Q: What does r2SCAN give for Cs$_2$KCuF$_6$ double perovskite (-1.6% (111) biaxial strain)?
A: The mean atomic volume is 17.6 Å³ per atom.

Q: What does rev-vdW-DF2 give for K$_6$Zn$_3$O (C2/m, #12) (at the lattice parameters of K$_6$Hg$_3$O)?
A: The theoretical energy band gap is 0.00 eV.

Task: estimate the LDA result for MgBeSe$_2$ (I$\bar{4}$2d, #122).
Answer: directional harmonic mean hole mass ⟨1/m$_h$*⟩⁻¹ 0.466 mₑ, Hill shear modulus 28.39 GPa, E$_{Hill}$ 74.37 GPa, elastic tensor component C$_{11}$ 98.85 GPa, elastic tensor component C$_{12}$ 51.26 GPa and elastic tensor component C$_{13}$ 53.83 GPa

Task: estimate the PBEsol result for MgCdO2 (R3m) (at 4 GPa) (remark: doubtful).
Answer: static dielectric constant κ 8.3

Task: estimate the PBEsol result for YIrAl (P$\bar{6}$2m, #189).
Answer: phonon contribution to the basal-plane electrical resistivity at 300 K 106.2 μΩ cm, c-axis electron-phonon resistivity at 300 K 46.60 μΩ cm, λ$_e$-ph 0.735 and electron MFP at 300 K 2.796 nm

Task: estimate the HSE06 result for YSc$_2$AlN$_4$ (R$\bar{3}$m, #166) (-0.8% (10$\bar{1}$0) biaxial strain).
Answer: theoretical minimum direct band gap 2.307 eV, strain energy E$_s$ 2.019 meV atom⁻¹ and average of the two in-plane principal stresses (tension taken as positive) -3.626 GPa

Q: What does r2SCAN give for Hf2Nb2CN3 (Pmmm)?
A: The crystallographic density D$_x$ is 10.90 g/cm3, the mean nearest-neighbor separation is 2.215 Å, the lattice parameter a is 3.170 Å, the b-axis length is 4.509 Å, the unit cell dimension c is 6.359 Å and the average distance from the Nb site to its 6 nearest neighbors is 2.250 Å.

Q: What does r2SCAN+rVV10 give for La3Fe6Si2Ge (C2/m)?
A: The E$_{form}$ is -0.21 eV atom⁻¹.

Task: estimate the HSE06 result for In$_3$Al$_2$NSb$_4$ (Imm2, #44).
Answer: D(E) averaged from about 0.2 eV below to about 0.2 eV above E$_F$ 0.048 states/eV per atom

Q: What does PET-OMat-S (machine-learned potential) give for Na$_2$InGaSe$_4$ (I$\bar{4}$, #82) (1 GPa)?
A: The mean atomic volume is 28.5 Å³ per atom.

Q: What does LDA give for rock salt HfN (+1% (111) biaxial strain)?
A: The mean atomic volume is 11.3 Å³ per atom.
Experiment gives unstrained HfN (Fm-3m) a volume of 11.53 Å³/atom (diffraction).

Q: What does Stillinger-Weber (force field) give for ordered Hg$_{0.5}$Zn$_{0.5}$S (P3m1, #156)?
A: The softest optical mode frequency at q = 0 (negative if unstable) is 42.75 cm^-1.

Q: What does r2SCAN give for thoreaulite (SnTa$_2$O$_6$) (remark: without LO-TO splitting)?
A: The highest-frequency Γ mode without LO–TO splitting is 918 cm^-1.

Q: What does PBEsol+DMFT give for CsCl-type CoSi (under +4.5% shear between [001] and [110])?
A: The theoretical energy band gap is 0.00 eV.

Q: What does LDA give for MgYZnGa (F$\bar{4}$3m, #216)?
A: The mean atomic volume is 18.7 Å³ per atom.

Q: What does LDA give for CdGa$_2$Se$_4$ (P$\bar{4}$2m, #111) (at the lattice parameters of ZnGa$_2$Se$_4$) (remark: without LO-TO splitting)?
A: The highest-frequency Γ mode without LO–TO splitting is 278 cm^-1.
Experimentally, unstrained CdGa2Se4 (I-4) has a highest zone-centre phonon of 257 cm⁻¹ (single crystal, room-temperature Raman).

Q: What does MACE-MPA-0+D3(BJ) (machine-learned potential) give for ordered BeSe$_{0.5}$Te$_{0.5}$ (I$\bar{4}$2d, #122) (biaxially strained by +2.25% in the (100) plane, cell otherwise fixed)?
A: The strain energy E$_s$ is 10.36 meV atom⁻¹ and the average of the two in-plane principal stresses (tension taken as positive) is 3.606 GPa.

Task: estimate the PET-OMat-S+D3(BJ) (machine-learned potential) result for In$_2$S$_2$Se (R$\bar{3}$m, #166).
Answer: E$_{form}$ -0.60 eV atom⁻¹

Q: What does MACE-MPA-0 (machine-learned potential) give for Zr3Co2In3 (P-62m) (remark: without LO-TO splitting)?
A: The highest-frequency Γ mode without LO–TO splitting is 182 cm^-1.

Q: What does PET-OMat-S (machine-learned potential) give for NiSbSe (Pmn2$_1$, #31)?
A: The softest optical mode frequency at q = 0 (negative if unstable) is 82.36 cm^-1.

Task: estimate the LDA result for Ge$_4$S$_3$Se$_3$Te$_2$ (P3m1, #156) (at the lattice parameters of Sn$_4$S$_3$Se$_3$Te$_2$).
Answer: D(E) averaged from about 0.4 eV below to about 0.4 eV above E$_F$ 0.667 states/eV per atom

Q: What does LDA give for PbHg$_3$S$_2$Te$_2$ (R3m, #160)?
A: The E$_{form}$ is -0.13 eV atom⁻¹.

Task: estimate the MACE-MPA-0+D3(BJ) (machine-learned potential) result for K$_2$Ca$_2$PAs (P4mm, #99).
Answer: elastic tensor component C$_{44}$ 6.93 GPa, ν$_H$ 0.318, aggregate compressional wave velocity V$_P$ 4.313 km/s, polycrystalline transverse sound velocity 2.227 km/s and Debye temperature from elastic constants 238.1 K

Q: What does PET-OMAD-S (machine-learned potential) give for BaMgAl (I4/mmm, #139) (under uniaxial strain of +2% in the [110] direction)?
A: The mean atomic volume is 31.1 Å³ per atom.

Task: estimate the WC result for geikielite (MgTiO$_3$) (R$\bar{3}$, #148).
Answer: theoretical minimum direct band gap 3.575 eV
Experimentally, it has a band gap of 3.7 eV (geikielite).

Q: What does r2SCAN give for Pd$_3$Zn (Pm$\bar{3}$m, #221) (-0.75% (001) biaxial strain)?
A: The crystallographic density D$_x$ is 11.03 g/cm3, the mean nearest-neighbor separation is 2.717 Å, the shortest Zn–neighbor distance in the first coordination shell is 2.717 Å, the longest center-to-vertex distance in the Zn coordination polyhedron is 2.745 Å and the lattice strain Δd/d$_0$ of the (001) planes is 1.247 %.

Task: estimate the MN15-L result for PdNiF$_6$ (R$\bar{3}$, #148) (under +2.25% shear between [0001] and [11$\bar{2}$0]).
Answer: net spin moment 0.25 μB per atom
In experiments on unstrained PdNiF6 (LiSbF6 type, R-3), the saturation moment per atom is 0.177 μB (4.2 K, magnetization vs 1/H).

Q: What does r2SCAN+rVV10 give for CoNi$_5$ (P4/mmm, #123) (under uniaxial strain of +0.8% in the [110] direction)?
A: The D(E) averaged from about 0.2 eV below to about 0.2 eV above E$_F$ is 1.066 states/eV per atom, the spin polarization near the Fermi level is -75.47 % and the maximum site-projected spin moment is 1.986 Bohr magnetons.

Task: estimate the LDA result for YAgTe2 (P-3m1).
Answer: softest optical mode frequency at q = 0 (negative if unstable) 64.51 cm^-1

Task: estimate the r2SCAN result for Na$_3$VS$_2$Se$_2$ (Cmm2, #35).
Answer: highest Γ-point phonon frequency of the simulation cell 486.2 cm^-1

Q: What does r2SCAN give for Sr3Ca3CoCu2Al3 (Cm) (at 2 GPa)?
A: The softest optical mode frequency at q = 0 (negative if unstable) is 68.57 cm^-1.

Q: What does PBEsol give for Y$_2$InGaN$_4$ (Amm2, #38)?
A: The mean atomic volume is 15.5 Å³ per atom.